* Lu2AuCu intermetallic [Pmc21, No. 26]: vdW-DF-C09 N(E) within ~0.4 eV of E_F 0.709 states/eV per atom
* Nb4TaSr2CO8 [Imma, No. 74], two solute atoms near each other: optB88-vdW N(E) within ~0.4 eV of E_F 0.257 states/eV per atom
* TiNi2Al5 intermetallic [I4/mmm, No. 139], neutral Al vacancy (13-fold site), 32-atom supercell: r2SCAN+rVV10 N(E) within ~0.4 eV of E_F 0.404 states/eV per atom
* Hf3S2SeTe3 [Cm, No. 8], Bi atom occupying a Hf lattice site (next to 2 S, 1 Se and 3 Te), 1-in-9 replacement: HSE06+D3(BJ) N(E) within ~0.4 eV of E_F 0.158 states/eV per atom
* 1T-HfTe2 [P-3m1, No. 164], Se atom occupying a Te lattice site, 1-in-18 replacement: SOGGA N(E) within ~0.4 eV of E_F 0.269 states/eV per atom
* cobalt rhodium sulfide (CoRh2S4) [Fd-3m, No. 227]: GGA-PBEsol N(E) within ~0.4 eV of E_F 0.565 states/eV per atom
* WPt8 intermetallic [I4/mmm, No. 139]: GGA-PBEsol N(E) within ~0.4 eV of E_F 0.822 states/eV per atom
* La2Pt3InGa4 intermetallic [C222, No. 21]: r²SCAN N(E) within ~0.4 eV of E_F 0.526 states/eV per atom
* Y2ScCu3 intermetallic [P4/mmm, No. 123], neutral Y vacancy, 24-atom supercell: GGA-PBEsol N(E) within ~0.4 eV of E_F 0.791 states/eV per atom
* tin germanide (SnGe11) [R3, No. 146], N atom occupying a Ge lattice site (site 2 of 7), 1-in-44 replacement: LDA N(E) within ~0.4 eV of E_F 0.116 states/eV per atom
* Au5Sn intermetallic [R32, No. 155], In atom occupying an Au lattice site (next to 10 Au and 2 Sn), 1-in-20 replacement: SOGGA (remark: doubtful) N(E) within ~0.4 eV of E_F 0.256 states/eV per atom
* ZrTi3Fe4 intermetallic [P4/mmm, No. 123], neutral Fe on the Ti site (site 3 of 3), 32-atom supercell: r²SCAN N(E) within ~0.4 eV of E_F 0.703 states/eV per atom, DOS spin polarization near E_F -19.17 %, total spin magnetic moment of the cell 11.78 μ_B, maximum local spin moment 2.831 μ_B
* manganese cobalt germanide (MnCo2Ge) [Fm-3m, No. 225]: vdW-DF2 N(E) within ~0.4 eV of E_F 0.408 states/eV per atom, DOS spin polarization near E_F 61.28 %, maximum local spin moment 2.955 μ_B; vs experiment: ordered moment 3.25 μB (for Mn, XMCD)
* YHfCu10 intermetallic [Pmmm, No. 47], neutral Cu vacancy (site 1 of 5), 24-atom supercell: GGA-PBEsol N(E) within ~0.4 eV of E_F 0.578 states/eV per atom
* Hf2Ta3Nb3C8 [C2/m], Mn substituting for Hf, 1 in 4: r2SCAN+rVV10 N(E) within ~0.4 eV of E_F 0.350 states/eV per atom, DOS spin polarization near E_F 14.44 %, total spin magnetic moment of the cell 3.713 μ_B, maximum local spin moment 3.525 μ_B
* TiCu2Al intermetallic [Fm-3m, No. 225], Zr atom occupying a Ti lattice site, 1-in-8 replacement: HSE06 N(E) within ~0.4 eV of E_F 0.325 states/eV per atom
* Ga2Al2N3P [R3m]: HSE06 N(E) within ~0.4 eV of E_F 0.068 states/eV per atom
* lead tin mercury telluride (Pb2Sn3HgTe6) [P-1, No. 2]: HISS N(E) within ~0.4 eV of E_F 0.226 states/eV per atom
* titanium molybdenum silicide (Ti3Mo2Si3) [Amm2, No. 38], neutral Ti vacancy (8-fold site), 32-atom supercell: r2SCAN+SOC N(E) within ~0.4 eV of E_F 0.693 states/eV per atom
* NbCo2Al3 intermetallic [P4/mmm, No. 123], neutral Co vacancy, 24-atom supercell: BLYP N(E) within ~0.4 eV of E_F 0.529 states/eV per atom
* hafnium telluride (Hf5Te4) [I4/m, No. 87], Cl atom occupying a Te lattice site, 1-in-12 replacement: r2SCAN+D3(BJ)-ATM N(E) within ~0.4 eV of E_F 0.509 states/eV per atom
* cerium palladium antimonide (CePdSb2) [P4/nmm, No. 129], neutral Pd on the Sb site (8-fold site), 32-atom supercell: HISS (remark: doubtful) N(E) within ~0.4 eV of E_F 0.691 states/eV per atom
* MgPd2Au5 intermetallic [Pbam, No. 55]: r²SCAN N(E) within ~0.4 eV of E_F 0.256 states/eV per atom
* zirconium rhodium arsenide (ZrRhAs) [P31m, No. 157], neutral interstitial H, 27-atom supercell: GGA-PBEsol N(E) within ~0.4 eV of E_F 0.516 states/eV per atom